Calculated properties

[HSE06@PBE] ZrGe2SiO8 (space group Cmmm), +1.6% biaxial strain in the (001) plane: computed smallest direct gap = 3.957 eV
[PBE+rVV10L] Ni3N (space group P6322), +2% biaxial strain in the (0001) plane: volume = 10.0 Å³/atom
[CHGNet 0.3.0 (machine-learned potential)] paraelectric LiTaO3, -1% uniaxial strain along [0001]: volume = 11.0 Å³/atom; vs measured: unstrained LiTaO3 (R3c): volume 10.56 Å³/atom (diffraction)
[DFT (r2SCAN)] La2FeTiS6 (space group Fm-3m, No. 225), at 1.5 GPa: volume = 19.3 Å³/atom
[PET-MAD-S 1.6 (machine-learned potential)] Ta2Nb3N5 (space group R-3m, No. 166): bulk modulus = 241 GPa
[PET-OMat-S (machine-learned potential)] PdCoSi4 (space group P4/mmm, No. 123): shear modulus (Hill average) = 42.97 GPa, Young's modulus (Hill average) = 116.3 GPa, elastic constant C11 = 205.9 GPa, elastic constant C12 = 81.65 GPa, elastic constant C13 = 111.4 GPa, elastic constant C33 = 171.3 GPa
[DFT-PBEsol] HgZnSSe (space group R3m, No. 160), +2% biaxial strain in the (0001) plane: energy relative to the unstrained cell = 5.198 meV/atom, mean in-plane stress, positive in tension = 1.782 GPa
[PET-MAD-S 1.6 (machine-learned potential)] CuBi (space group P63/mmc, No. 194), +2.4% uniaxial strain along [1-100] (remark: without LO-TO splitting): highest zone-center phonon frequency = 185 cm-1
[DFT-PBEsol] In2Al2P3Sb (space group Amm2, No. 38), Ima2 order: computed band gap = 0.52 eV
[DFT-PBE] TiTaO4 (space group I41md, No. 109): formation energy = -2.87 eV/atom
[PBE+D3(BJ)] AlNbN2Br2 (space group Pm), +1% biaxial strain in the (100) plane: energy relative to the unstrained cell = 3.194 meV/atom, mean in-plane stress, positive in tension = 3.012 GPa
[PBE+D3] MgZnPI (space group P3m1), at 4 GPa: hole mass (harmonic mean over directions) = 0.557 m_e
[DFT (r2SCAN)] HfZr2N3 (space group P-3m1, No. 164), on the lattice of HfTi2N3: density of states within about 0.4 eV of the Fermi level = 0.245 states/eV per atom
[DFT (LDA)] SnS, two-dimensional crystal, +3% biaxial strain in its plane: mean distance to the nearest neighbour = 2.537 Å, height between the outermost atoms = 2.752 Å, shortest distance from S to its first shell of neighbours = 2.537 Å, longest distance from S to its first shell of neighbours = 2.744 Å
[DFT-PBEsol] GaScN2 (space group P-4m2, No. 115) (remark: without LO-TO splitting): highest zone-center phonon frequency = 640 cm-1
[PET-OMAD-S (machine-learned potential)] Pb2HfNbO6 (space group P4/mmm, No. 123), +2.4% biaxial strain in the (110) plane: volume = 14.0 Å³/atom
[DFT-PBEsol] TiSiO4 (space group P2, No. 3), +3% uniaxial strain along [001]: volume = 16.3 Å³/atom
[HSEsol] zincblende GaAs (space group F-43m, No. 216): computed smallest direct gap = 0.934 eV; vs measured: band gap 1.43 eV (sphalerite, at Γ)
[DFT-PBEsol] RhPtO4 (space group Cmmm, No. 65), +0.75% uniaxial strain along [010] (remark: doubtful: the average over energy may be far from the value at the Fermi level itself, and can even change the other way): density of states within about 0.2 eV of the Fermi level = 0.649 states/eV per atom
[MACE-MPA-0 (machine-learned potential)] Ta2CN (space group P3m1, No. 156), -1% biaxial strain in the (0001) plane: energy relative to the unstrained cell = 1.844 meV/atom, mean in-plane stress, positive in tension = -2.327 GPa
[hybrid DFT (HSE06)] ScFeCl6, sheet, +2% biaxial strain in its plane: electron affinity = 5.62 eV
[DFT (r2SCAN)] SnSi7C8 (space group Cm) (remark: doubtful): mean electron effective mass = 0.36 m_e
[PET-OMAD-S (machine-learned potential)] SbGa2As3 (space group P3m1, No. 156): volume = 25.9 Å³/atom
[DFT-PBE] Y4Al4Ge3Si (space group Amm2, No. 38), +3% biaxial strain in the (001) plane, other dimensions held: computed band gap = 0.00 eV